Compound, Space group, Case, expt., Theory, Remark, Result
CuV2O6, P-1, -, "ordered moment = 0.7 μB (triclinic, for Cu, 0 K, powder neutron diffraction with NMR extrapolation)", optB86b-vdW+U, -, largest single-site spin moment (m_max) 0.702 μ_B
trigonal lithium cerium antimonide (Li3CeSb2), "P-3m1, No. 164", -, -, B1WC, -, largest single-site spin moment (m_max) 0.986 μ_B
double perovskite La2NiPtO6, -, "AFM, alternating (001) planes", -, DFT (PBEsol), -, largest single-site spin moment (m_max) 1.402 μ_B; energy with respect to the ferromagnetically initialized state 6.39 meV per Ni atom
Mg2MoInO6, R3, +2% biaxial strain in the (0001) plane, -, PBEsol+SOC, -, largest single-site spin moment (m_max) 0.768 μ_B; max. abs. orbital moment on a single atom 0.094 μ_B
trigonal Mn3Pb3Se5Te, "P3m1, No. 156", -, -, r2SCAN meta-GGA, -, largest single-site spin moment (m_max) 4.494 μ_B
cubic rubidium uranium bromide (Rb2UBr6), "Fm-3m, No. 225", "+4.5% biaxial strain in (001), no Poisson relaxation", -, HSE06 hybrid DFT, -, largest single-site spin moment (m_max) 1.950 μ_B
rhombohedral TlAgMnSnI6, "R3, No. 146", -, -, optPBE-vdW, -, largest single-site spin moment (m_max) 4.321 μ_B; median optical transition energy 4.011 eV
GdAu2ZnAl, Cmme, -, -, PBE+U, -, largest single-site spin moment (m_max) 6.960 μ_B
trigonal lead manganese fluoride (PbMn2F6), "P-31m, No. 162", -, -, DFT-LDA, -, largest single-site spin moment (m_max) 4.408 μ_B; spin-orbit-induced magnetic anisotropy energy (positive for an easy axis) -0.032 meV per atom; MAE density (easy axis if positive) -0.336 MJ/m³; orbital magnetic moment of the most magnetic element 0.005 μ_B
rhombohedral titanium aluminum oxide (TiAlO3), "R-3, No. 148", +1.5% equibiaxial strain in (0001), -, HSE06 hybrid DFT, -, largest single-site spin moment (m_max) 0.863 μ_B
cubic intermetallic WMn4Al, "F-43m, No. 216", -, -, PBEsol+SOC, doubtful, largest single-site spin moment (m_max) 0.337 μ_B
tetragonal strontium chromium fluoride (SrCrF4), "I4/mcm, No. 140", "AFM, alternating (101) planes", -, PBEsol+SOC, -, largest single-site spin moment (m_max) 3.627 μ_B; max. abs. orbital moment on a single atom 0.027 μ_B
MgVF6, C2/m, -1% biaxial strain in the (100) plane, -, HISS, -, largest single-site spin moment (m_max) 0.833 μ_B
trigonal CsRbMgCrH6, "P3m1, No. 156", "AFM, alternating (10-10) planes", -, HSEsol, -, largest single-site spin moment (m_max) 1.987 μ_B
tetragonal cesium rubidium iridium oxide (CsRb2IrO4), "I-4m2, No. 119", -, -, DFT (PBEsol), -, largest single-site spin moment (m_max) 0.938 μ_B
RuCuF6, P-31c, on the lattice of RuAgF6, -, r2SCANh, -, largest single-site spin moment (m_max) 1.743 μ_B